Q: What does PET-OMAD-S (machine-learned potential) give for MoRe (Pm-3m)?
A: The shear modulus (Hill average) is 89.14 GPa, the Young's modulus (Hill average) is 244.0 GPa, the energy relative to the Cmm2 structure is -28.83 meV/atom, the Poisson's ratio (Hill average) is 0.369, the longitudinal speed of sound in a polycrystal is 5.239 km/s and the transverse speed of sound in a polycrystal is 2.389 km/s.

Task: estimate the rev-vdW-DF2 result for rutile GeO2 (P42/mnm).
Answer: shear modulus (Hill average) 128.6 GPa, Young's modulus (Hill average) 318.0 GPa, elastic constant C11 274.0 GPa, elastic constant C12 133.0 GPa and elastic constant C13 144.6 GPa
In the lab, it shows a shear modulus of 150 GPa (tetragonal), a Young's modulus of 378 GPa (tetragonal, isotropic average), a C11 of 337.2 GPa (single crystal, ultrasonics), a C12 of 188.2 GPa (rutile structure, 298 K) and a C13 of 187.4 GPa (rutile structure, 298 K).

Q: What does MACE-MPA-0 (machine-learned potential) give for Li2PbO2 (P212121)?
A: The shear modulus (Hill average) is 20.49 GPa, the Young's modulus (Hill average) is 49.62 GPa, the Poisson's ratio (Hill average) is 0.211, the longitudinal speed of sound in a polycrystal is 3.084 km/s, the transverse speed of sound in a polycrystal is 1.867 km/s and the elastic Debye temperature is 253.1 K.

Task: estimate the LDA result for zinc blende Sn0.5Ge0.5.
Answer: shear modulus (Hill average) 32.83 GPa, Young's modulus (Hill average) 82.17 GPa, elastic constant C11 86.47 GPa, elastic constant C12 39.47 GPa and elastic constant C44 41.07 GPa

Task: estimate the SevenNet-l3i5 (machine-learned potential) result for InGaAlAs3 (Cm).
Answer: shear modulus (Hill average) 27.53 GPa and Young's modulus (Hill average) 71.11 GPa

Q: What does PET-MAD-S 1.6 (machine-learned potential) give for ZrNF (F-43m)?
A: The shear modulus (Hill average) is 59.86 GPa, the Young's modulus (Hill average) is 164.4 GPa, the elastic constant C11 is 433.3 GPa, the elastic constant C12 is 106.5 GPa, the elastic constant C44 is 25.79 GPa and the Poisson's ratio (Hill average) is 0.373.

Task: estimate the PET-OMat-S (machine-learned potential) result for ZrMoN2 (P-6m2).
Answer: shear modulus (Hill average) 82.98 GPa, Young's modulus (Hill average) 222.3 GPa, elastic constant C11 352.3 GPa, elastic constant C12 241.9 GPa, elastic constant C13 111.7 GPa and elastic constant C33 442.4 GPa

Q: What does PET-MAD-S 1.6 (machine-learned potential) give for OsPSb (Pmn21)?
A: The shear modulus (Hill average) is 117.4 GPa, the Young's modulus (Hill average) is 278.7 GPa, the Poisson's ratio (Hill average) is 0.187, the longitudinal speed of sound in a polycrystal is 5.415 km/s, the transverse speed of sound in a polycrystal is 3.360 km/s and the elastic Debye temperature is 418.8 K.

Task: estimate the MACE-MPA-0 (machine-learned potential) result for Fe2Co3Ni3 (P4mm).
Answer: shear modulus (Hill average) 80.49 GPa, Young's modulus (Hill average) 209.8 GPa, elastic constant C11 232.1 GPa, elastic constant C12 148.3 GPa, elastic constant C13 148.0 GPa and elastic constant C33 251.3 GPa

Q: What does MACE-MPA-0 (machine-learned potential) give for WRuIrCo (Pmmm)?
A: The shear modulus (Hill average) is 185.4 GPa, the Young's modulus (Hill average) is 466.4 GPa, the Poisson's ratio (Hill average) is 0.258, the longitudinal speed of sound in a polycrystal is 5.901 km/s, the transverse speed of sound in a polycrystal is 3.371 km/s and the elastic Debye temperature is 466.8 K.

Q: What does SevenNet-l3i5 (machine-learned potential) give for MgGaCH (P4/mmm)?
A: The shear modulus (Hill average) is 37.01 GPa, the Young's modulus (Hill average) is 101.7 GPa, the elastic constant C11 is 232.5 GPa, the elastic constant C12 is 79.94 GPa, the elastic constant C13 is 94.56 GPa and the elastic constant C33 is 207.5 GPa.

Q: What does PBE give for KCdCl3 (Pm-3m)?
A: The shear modulus (Hill average) is 12.64 GPa, the Young's modulus (Hill average) is 33.41 GPa, the elastic constant C11 is 56.11 GPa, the elastic constant C12 is 18.78 GPa and the elastic constant C44 is 9.69 GPa.

Task: estimate the LDA result for ordered In0.5Al0.5N (P3m1).
Answer: shear modulus (Hill average) 75.53 GPa, Young's modulus (Hill average) 197.6 GPa, elastic constant C11 273.9 GPa, elastic constant C12 116.6 GPa and elastic constant C13 109.3 GPa

Task: estimate the MACE-MPA-0 (machine-learned potential) result for MnFeCo6 (P4/mmm).
Answer: shear modulus (Hill average) 63.82 GPa, Young's modulus (Hill average) 166.9 GPa, elastic constant C11 183.6 GPa, elastic constant C12 124.2 GPa, elastic constant C13 127.1 GPa and elastic constant C33 174.1 GPa

Q: What does SevenNet-0 (machine-learned potential) give for CrMnZnAl9 (P-6m2)?
A: The shear modulus (Hill average) is 24.81 GPa, the Young's modulus (Hill average) is 68.64 GPa, the elastic constant C11 is 166.9 GPa, the elastic constant C12 is 92.93 GPa, the elastic constant C13 is 69.30 GPa and the elastic constant C33 is 113.5 GPa.

Task: estimate the LDA result for 1T-HfSe2 (P-3m1).
Answer: shear modulus (Hill average) 29.04 GPa, Young's modulus (Hill average) 70.23 GPa, elastic constant C11 128.1 GPa, elastic constant C12 25.81 GPa, elastic constant C13 10.19 GPa and elastic constant C33 52.19 GPa

Q: What does LDA give for Rb4TiSe4 (P-43m)?
A: The shear modulus (Hill average) is 8.47 GPa, the Young's modulus (Hill average) is 22.30 GPa, the elastic constant C11 is 39.15 GPa, the elastic constant C12 is 10.64 GPa and the elastic constant C44 is 5.90 GPa.

Task: estimate the PET-OMat-S (machine-learned potential) result for Au (Fm-3m).
Answer: shear modulus (Hill average) 2.76 GPa, Young's modulus (Hill average) 8.23 GPa, elastic constant C11 132.8 GPa, elastic constant C12 130.8 GPa and elastic constant C44 5.35 GPa
Measurements on it find a shear modulus of 28 GPa (hard), a Young's modulus of 80 GPa (fcc, 298 K), a C11 of 186 GPa (fcc, single crystal, 298 K), a C12 of 161 GPa and a C44 of 41.95 GPa (single crystal, 293 K, adiabatic).

Task: estimate the PET-OMat-S (machine-learned potential) result for CdHgZn3Te5 (Cm).
Answer: shear modulus (Hill average) 18.03 GPa, Young's modulus (Hill average) 46.80 GPa, Poisson's ratio (Hill average) 0.297, longitudinal speed of sound in a polycrystal 3.251 km/s, transverse speed of sound in a polycrystal 1.746 km/s and elastic Debye temperature 182.4 K

Q: What does PET-MAD-S 1.6 (machine-learned potential) give for TaSiC2 (P63mc)?
A: The shear modulus (Hill average) is 92.95 GPa, the Young's modulus (Hill average) is 242.5 GPa, the elastic constant C11 is 351.9 GPa, the elastic constant C12 is 94.15 GPa, the elastic constant C13 is 161.4 GPa and the elastic constant C33 is 323.6 GPa.

Task: estimate the MACE-MPA-0 (machine-learned potential) result for Cs2NaCuO2 (C2/m).
Answer: shear modulus (Hill average) 5.55 GPa, Young's modulus (Hill average) 14.78 GPa, Poisson's ratio (Hill average) 0.332, longitudinal speed of sound in a polycrystal 2.533 km/s, transverse speed of sound in a polycrystal 1.269 km/s and elastic Debye temperature 135.1 K

Q: What does MACE-MPA-0 (machine-learned potential) give for La3RuAl2O9 (P4/mmm)?
A: The shear modulus (Hill average) is 83.95 GPa, the Young's modulus (Hill average) is 221.5 GPa, the elastic constant C11 is 335.1 GPa, the elastic constant C12 is 152.2 GPa, the elastic constant C13 is 135.2 GPa and the elastic constant C33 is 323.9 GPa.

Q: What does PBE give for Mg2CdPCl3 (P4/mmm)?
A: The shear modulus (Hill average) is 29.93 GPa, the Young's modulus (Hill average) is 75.46 GPa, the elastic constant C11 is 92.32 GPa, the elastic constant C12 is 24.21 GPa, the elastic constant C13 is 33.29 GPa and the elastic constant C33 is 110.3 GPa.

Q: What does PET-MAD-S 1.6 (machine-learned potential) give for HfZrTiN3 (P3m1)?
A: The shear modulus (Hill average) is 140.4 GPa, the Young's modulus (Hill average) is 347.6 GPa, the elastic constant C11 is 390.6 GPa, the elastic constant C12 is 111.2 GPa, the elastic constant C13 is 153.8 GPa and the elastic constant C33 is 371.6 GPa.

Task: estimate the PBEsol result for TlBr (Fm-3m) (keeping the TlI lattice).
Answer: shear modulus (Hill average) 5.53 GPa, Young's modulus (Hill average) 13.81 GPa, elastic constant C11 18.70 GPa, elastic constant C12 4.44 GPa and elastic constant C44 4.66 GPa
When unstrained TlBr (Pm-3m) is measured, the shear modulus is 8.7 GPa and the Young's modulus is 24 GPa.

Task: estimate the GFN1-xTB (tight binding) result for 2H-WSSe.
Answer: shear modulus (Hill average) 39.60 GPa, Young's modulus (Hill average) 97.41 GPa, elastic constant C11 195.0 GPa, elastic constant C12 28.94 GPa and elastic constant C13 12.07 GPa

Task: estimate the GFN1-xTB (tight binding) result for SiC (R-3m).
Answer: shear modulus (Hill average) 124.9 GPa, Young's modulus (Hill average) 309.2 GPa, elastic constant C11 381.9 GPa, elastic constant C12 105.6 GPa and elastic constant C13 84.89 GPa
Experiment gives SiC (phase not stated) a shear modulus of 169 GPa (296 K, listed among synthetic fibers). Experiment gives SiC (α, P63mc) a Young's modulus of 410 GPa (ceramic of density 3.10 g/cm3).

Q: What does PET-MAD-S 1.6 (machine-learned potential) give for B4Sb2AsP (P-42m)?
A: The shear modulus (Hill average) is 105.5 GPa, the Young's modulus (Hill average) is 247.5 GPa, the elastic constant C11 is 229.8 GPa, the elastic constant C12 is 75.11 GPa, the elastic constant C13 is 70.75 GPa and the elastic constant C33 is 242.6 GPa.

Q: What does PET-OMat-S (machine-learned potential) give for VSiC2 (P63mc)?
A: The shear modulus (Hill average) is 80.89 GPa, the Young's modulus (Hill average) is 212.6 GPa, the elastic constant C11 is 337.5 GPa, the elastic constant C12 is 108.3 GPa, the elastic constant C13 is 123.2 GPa and the elastic constant C33 is 333.9 GPa.

Task: estimate the PET-OMAD-S (machine-learned potential) result for Si (Ia-3).
Answer: shear modulus (Hill average) 38.79 GPa, Young's modulus (Hill average) 101.0 GPa, energy relative to the C2/m structure 39.37 meV/atom, Poisson's ratio (Hill average) 0.302, Vickers hardness (empirical estimate) 5.857 GPa and longitudinal speed of sound in a polycrystal 7.253 km/s
Experimentally, Si (Fd-3m) has a shear modulus of 66.2 GPa, a Young's modulus of 165 GPa (bulk) and a longitudinal speed of sound of 9101 m/s. Experimentally, Si (cubic, Fd-3m) has a Poisson's ratio of 0.28. Experimentally, Si (diamond, Fd-3m) has a Knoop hardness of 1150 kgf/mm² (300 K).

Q: What does SevenNet-l3i5 (machine-learned potential) give for InNa7O4 (Cmmm)?
A: The shear modulus (Hill average) is 12.10 GPa, the Young's modulus (Hill average) is 31.63 GPa, the Poisson's ratio (Hill average) is 0.307, the longitudinal speed of sound in a polycrystal is 4.017 km/s, the transverse speed of sound in a polycrystal is 2.120 km/s and the elastic Debye temperature is 272.0 K.

Task: estimate the PBE result for MgSiN2 (P3m1).
Answer: shear modulus (Hill average) 81.67 GPa, Young's modulus (Hill average) 207.0 GPa, elastic constant C11 284.5 GPa, elastic constant C12 102.4 GPa and elastic constant C13 63.24 GPa
When MgSiN2 (Pna21) is measured, the shear modulus is 113 GPa (powder) and the Young's modulus is 281 GPa (ceramic).